DFT results

HSE06 predicts that Co1 Ir3 (No. 44) (120° spin spiral) has an electronic density of states near the Fermi level (within about 0.4 eV) of 0.460 states/eV per atom and a largest on-site spin moment of 2.403 μB.
EAM (force field) predicts that B2 CuTi (Pm-3m) has a V/N of 15 Å³/atom. Experiment gives CuTi (P4/mmm) a volume of 14.08 Å³/atom (diffraction).
PBEsol predicts that ordered ZnTe0.25S0.25Se0.5 (No. 8) has a V/N of 23 Å³/atom.
r2SCAN predicts that Na2Se5 (C2/m) has a formation energy per atom of -0.6 eV per atom.